1. CdFe<sub>2</sub>O<sub>4</sub> (space group Imma, no. 74): HSE03 transverse wave speed c<sub>T</sub> in a polycrystalline solid 3.348 km s⁻¹, Debye temperature (elastic) 493.3 K
2. Pt<sub>7</sub>Rh<sub>2</sub> (space group P-31m, no. 162): SevenNet-0 (machine-learned potential) elastic tensor component C<sub>44</sub> 44.53 GPa, polycrystalline Poisson's ratio ν (Hill average) 0.400, polycrystalline longitudinal elastic wave velocity v<sub>l</sub> 4.053 km s⁻¹, transverse wave speed c<sub>T</sub> in a polycrystalline solid 1.654 km s⁻¹, Debye temperature (elastic) 224.1 K
3. AgCu<sub>21</sub>Ir<sub>2</sub> (space group P2/m, no. 10): DFT-r2SCAN DOS near E<sub>F</sub> (about ±0.4 eV) 0.431 states/eV per atom
4. KOTl (space group C2/m, no. 12): GLLB-SC computed E<sub>g</sub>^dir 3.423 eV
5. BMo (space group I4<sub>1</sub>/amd, no. 141), P = 6 GPa: DFT (LDA) DOS near E<sub>F</sub> (about ±0.2 eV) 0.312 states/eV per atom
6. BN<sub>2</sub>Sc (space group P3m1, no. 156), lattice parameters set to AlBN<sub>2</sub> values: rev-vdW-DF2 computed band-gap energy 0.00 eV
7. OS<sub>3</sub>W<sub>6</sub> (space group Amm2, no. 38): DFT-HSE06 DOS near E<sub>F</sub> (about ±0.2 eV) 0.593 states/eV per atom
8. AgGa<sub>2</sub>In<sub>4</sub>La (space group P4/mmm, no. 123): DFT-r2SCAN E<sub>f</sub> -0.35 eV/atom
9. Ga<sub>5</sub>InP<sub>2</sub>Sb<sub>4</sub> (space group P3m1, no. 156), (0001) biaxial strain, ε = -1.5%: DFT-PBEsol V/N 25.9 Å^3/atom
10. Chevrel-phase Mo<sub>3</sub>Te<sub>4</sub>, (11-20) biaxial strain, ε = -1.6%: r2SCAN0 V/N 25.5 Å^3/atom [experiment: unstrained Mo3Te4 (R-3): volume = 24.94 Å³/atom (293 K, diffraction)]
11. Rb2VBr5 (space group I4mm), -2.4% uniaxial strain along [001], other dimensions held: SevenNet-l3i5 (machine-learned potential) strain-induced change in total energy 0.975 meV atom⁻¹, σ<sub>uniaxial</sub> (tensile > 0) -0.347 GPa
12. CoHf<sub>4</sub>Zr (space group P4/mmm, no. 123), +2.4% [001] uniaxial strain, lateral dimensions fixed: r2SCAN+SOC DOS near E<sub>F</sub> (about ±0.2 eV) 1.087 states/eV per atom
13. Si<sub>4</sub>VW<sub>2</sub>Zr (space group C2/m, no. 12): DFT-PBEsol E<sub>f</sub> -0.17 eV/atom
14. PtPdSi2 (space group P21/m), -3% biaxial strain in the (100) plane: DFT (LDA) DOS near E<sub>F</sub> (about ±0.2 eV) 0.253 states/eV per atom
15. beta-FeSi<sub>2</sub>, (100) biaxial strain, ε = -3%: TASK average electron effective mass 5.91 m0
16. Co<sub>2</sub>CuSn<sub>2</sub> (space group Pmma, no. 51): PET-OMat-S (machine-learned potential) (remark: without LO-TO splitting) highest optical phonon frequency at Γ 275 cm-1
17. AlB3As4 (space group R3m), on the lattice of AlB3P4: DFT (LDA) DOS near E<sub>F</sub> (about ±0.2 eV) 0.099 states/eV per atom
18. CaFe5 (space group P6/mmm): PBEsol+DMFT long-time d-shell moment in the paramagnet (maximum over sites) 2.012 μ_B, maximum instantaneous local moment of a d shell 2.470 μ_B
19. C<sub>5</sub>H<sub>4</sub>N<sub>2</sub>O<sub>2</sub> (space group P2<sub>1</sub>/m, no. 11), P = 1 GPa: HSE06+D3(BJ) computed band-gap energy 4.34 eV
20. Br<sub>2</sub>KTl (space group R-3m, no. 166), lattice parameters set to KTlI<sub>2</sub> values: DFT-HSE06 computed band-gap energy 4.27 eV
21. CoCuSrZn (space group R3m, no. 160): DFT-r2SCAN V/N 20.8 Å^3/atom
22. AgAlHfPd (space group P4<sub>2</sub>/mmc, no. 131): MACE-MPA-0 (machine-learned potential) V/N 17.2 Å^3/atom
23. FO<sub>4</sub>SeTl<sub>3</sub> (space group I4/mcm, no. 140): DFT-PBEsol V/N 18.2 Å^3/atom
24. Ag<sub>3</sub>Ti<sub>2</sub> (space group P4/nmm, no. 129): PET-OMat-S (machine-learned potential) G<sub>VRH</sub> 29.06 GPa, aggregate Young's modulus Y (VRH) 80.16 GPa, total-energy difference E − E_I4/mmm -71.98 meV atom⁻¹, polycrystalline Poisson's ratio ν (Hill average) 0.379